Simulation summary

In experiments on InSb (F-43m), the C44 is 30.2 GPa (cubic, single crystal, 298 K).
Q: What does HSE06 give for zinc-blende InSb in F-43m?
A: The C33 is 65.1 GPa, the C44 is 30.7 GPa and the C66 is 30.7 GPa.

In experiments on FeCO3 (R-3c), the refractive index is 1.789 (calcite type, geometric mean of ordinary (twice) and extraordinary indices) and the size of the birefringence is 0.234 (siderite, at 589 nm).
Task: estimate the revPBE+D3 result for siderite (FeCO₃) in R-3c, No. 167 (remark: D3 may have made this false; of the electrons alone, at long wavelengths).
Answer: refractive index n 2.56 and double refraction 0.171

Experiment gives GeS (Pnma) a refractive index of 3.48 (at 589 nm).
Task: estimate the r2SCAN result for orthorhombic GeS in Pnma (on the r2SCAN+D4 structure) (remark: of the electrons alone, at long wavelengths).
Answer: refractive index n 3.21 and double refraction 0.117

Q: What does r²SCAN+D4 give for monoclinic KPb₂Cl₅ in P2₁/c, No. 14 (remark: it relaxed far from the starting structure; the highest of several in any direction)?
A: The Γ-point LO phonon wavenumber is 229 cm-1.

In the lab, TlCl (Pm-3m) shows a shear modulus of 9.3 GPa, a Young's modulus of 24 GPa, a Poisson's ratio of 0.33, a C11 of 40.1 GPa (single crystal) and a C12 of 15.5 GPa (cubic, single crystal, 298 K).
Task: estimate the vdW-DF-cx result for CsCl-type TlCl.
Answer: orientation-averaged shear modulus G 12.8 GPa, isotropic Young's modulus 33.4 GPa, isotropic Poisson ratio ν 0.309, C11 47.7 GPa, C12 20.0 GPa and C13 20.0 GPa

Experimentally, Lu2O3 (Ia-3) has a shear modulus of 69.31 GPa (Mn2O3 type, polycrystal, 293 K, 96% dense, resonance), a Young's modulus of 180 GPa (cubic) and a Poisson's ratio of 0.287 (293 K).
Task: estimate the revPBE+D3 result for cubic Lu₂O₃ in Ia-3, No. 206.
Answer: orientation-averaged shear modulus G 68.1 GPa, isotropic Young's modulus 178 GPa, isotropic Poisson ratio ν 0.303, C11 228 GPa, C12 112 GPa and C13 112 GPa

Q: What does HSE06, corrected for spin-orbit coupling give for WOF4 in P-1 (remark: it relaxed far from the starting structure)?
A: The theoretical Eg^dir is 6.54 eV.

Experiment gives GaN (P63mc) a highest zone-centre phonon of 692 cm⁻¹ (300 K, inelastic x-ray scattering).
Q: What does AM05 give for wurtzite GaN (remark: without LO-TO splitting)?
A: The ω_max(Γ) is 678 cm-1.

Experimentally, Be3Al2Si6O18 (P6/mcc) has a refractive index of 1.57 (beryl, mean of principal indices) and a size of the birefringence of 0.006 (beryl, single crystal, at 589 nm).
Q: What does revPBE give for hexagonal Be₃Al₂Si₆O₁₈ in P6/mcc, No. 192 (remark: of the electrons alone, at long wavelengths)?
A: The refractive index n is 1.59 and the double refraction is 0.00480.

In experiments on AgInO2 (R-3m), the band gap is 1.92 eV (α, delafossite).
Task: estimate the HSE06 with spin-orbit coupling result for 3R-AgInO₂ (on the r2SCAN structure).
Answer: theoretical energy band gap 1.61 eV

In experiments on Nd4InSbS9 (P43212), the volume is 23.53 Å³/atom (293 K, diffraction).
Q: What does RPBE give for tetragonal Nd₄InSbS₉ in P4₃2₁2, No. 96?
A: The cell volume per atom is 25.6 Å3/atom.

As measured, PbS (Fm-3m) has a formation enthalpy of -100.4 kJ/mol (298 K).
Task: estimate the HSE06, corrected for spin-orbit coupling result for galena (PbS).
Answer: ΔHf -0.44 eV atom⁻¹

Q: What does r²SCAN+D4 give for Ba3GeS5 in Pnma?
A: The ΔHf is -1.89 eV atom⁻¹.

Task: estimate the BLYP result for CdI2-type VCl₂ in P-3m1, No. 164 (remark: it relaxed far from the starting structure).
Answer: spin moment per V atom 2.42 μ_B

When EuB6 (Pm-3m) is measured, the saturation moment per atom is 1 μB (cubic hexaboride).
Task: estimate the r2SCAN result for cubic EuB₆ in Pm-3m, No. 221.
Answer: magnetization M 0.98 μB/atom

Experimentally, BPO4 (I-4) has a refractive index of 1.597 (high-cristobalite type, at 589 nm, mean index) and a size of the birefringence of 0.0052 (at 1014 nm).
Q: What does r²SCAN with independent particles and G0W0's gap, at 589 nm give for cristobalite-type BPO₄ in I-4, No. 82 (on the r2SCAN structure)?
A: The refractive index n is 1.54 and the double refraction is 0.0115.